DFT results

At the HSE06 hybrid DFT level, Cr2OTeBr2 (space group Pmmn) (at p = 1 GPa) shows a largest spin moment on one atom of 3.241 μB.

At the DFT-LDA level, C14H12CoN2O10 (space group P-1) (at p = 8 GPa) shows a largest spin moment on one atom of 0.000 μB.

According to LDA (VWN), Sr2NiTeO6 (space group Immm) (two-up, one-down spin sequence) has a largest spin moment on one atom of 1.410 μB and an energy relative to the parallel start of -104.9 meV per Ni atom.

When FeCl3 (R-3) is measured, the ordered moment is 4.3 μB (for Fe, 4.2 K, neutron diffraction). According to DFT-LDA, molysite (FeCl3) (space group R-3) (remark: not the ground state) has a largest spin moment on one atom of 3.914 μB.

According to vdW-DF-cx, CsK2RhO2 (space group I4/mmm) (+2% (001) biaxial strain) has a largest spin moment on one atom of 1.270 μB.

At the r²SCANh level, Cu2NiO2 (space group C2/c) (+−+− spin arrangement) shows a largest spin moment on one atom of 1.620 μB and an energy relative to the parallel start of 15.12 meV per Ni atom.

At the r²SCAN+rVV10 level, Ag2CoI4 (space group P-42m) (120° magnetic spiral) shows a largest spin moment on one atom of 2.441 μB and an energy relative to the parallel start of -3.504 meV per Co atom.

At the TASK level, Rb2TlTb3S6 (space group C2/m) (at 1 GPa) shows a largest spin moment on one atom of 5.815 μB.

At the r²SCAN+D3(BJ) level, O (space group P4_12_12) shows a largest spin moment on one atom of 0.660 μB and an energy relative to the C2/m structure of 4.32 meV/atom.

At the LDA+U level, Na2UF6 (space group Immm) shows a largest spin moment on one atom of 1.649 μB.

Experiment gives LiCrO2 (R-3m) an ordered moment of 2.68 μB (for Cr, neutron diffraction). According to DFT (PBEsol), O3-LiCrO2 (spin-polarized, FM) has a largest spin moment on one atom of 2.395 μB.

According to HSE06 hybrid DFT, HfCrRuAl (space group F-43m) (all spins aligned parallel) has a largest spin moment on one atom of 3.252 μB.

According to DFT (PBEsol), Rb4TiVF10 (space group C2/m) has a largest spin moment on one atom of 1.714 μB.

At the HSE06 hybrid DFT level, Mn2FeCoO4 (space group I-4) (remark: not the ground state) shows a largest spin moment on one atom of 4.178 μB.

At the HSE06+D3(BJ) level, C10H24Cu2N4O8 (space group P-1) (remark: not the ground state) shows a largest spin moment on one atom of 0.720 μB.

At the HISS level, VPt2S6 (space group R-3) (ferromagnetic (10-10) planes stacked antiferromagnetically) shows a largest spin moment on one atom of 1.071 μB.

At the HSE06 hybrid DFT level, LuCo (space group Pm-3m) (remark: doubtful: a missing or small moment may come from starting with too little spin, or none) shows a largest spin moment on one atom of 0.001 μB.

According to HSE06 hybrid DFT, Fe8GaN4 (space group I4/m) has a largest spin moment on one atom of 3.156 μB.

At the PBEsol+U level, CrHfF6 (space group I4/mmm) (spin-polarized, FM) shows a largest spin moment on one atom of 3.748 μB.

According to r2SCAN meta-GGA, La2MnZnAs2S2 (space group P-4m2) (-0.5% (100) biaxial strain) has a largest spin moment on one atom of 4.029 μB.

In experiments on unstrained MnGa2Se4 (I-4), the ordered moment is 4.8 μB (for Mn, neutron powder diffraction at 4.2 and 3 K). According to TPSS, defect chalcopyrite MnGa2Se4 (+1% uniaxial deformation along [001]) has a largest spin moment on one atom of 4.293 μB, an energy relative to the unstrained cell of 0.227 meV/atom and a uniaxial stress, positive in tension of 0.296 GPa.

Experimentally, NiWO4 (P2/c) has an ordered moment of 2.25 μB (single crystal, for Ni, single-crystal neutron diffraction). At the HSE06 hybrid DFT level, NiWO4 (space group P2/c) shows a largest spin moment on one atom of 1.730 μB and a median energy of the optical transitions of 8.042 eV.

According to HISS, ZnCdMnNbO6 (space group P1) (ferromagnetic (001) planes stacked antiferromagnetically) has a largest spin moment on one atom of 3.466 μB and an energy relative to the ferromagnetic start of 0.25 meV per Mn atom.

According to MS-B86bl, AgNi2AsO6 (space group R3) (spin-polarized, FM) has a largest spin moment on one atom of 1.600 μB.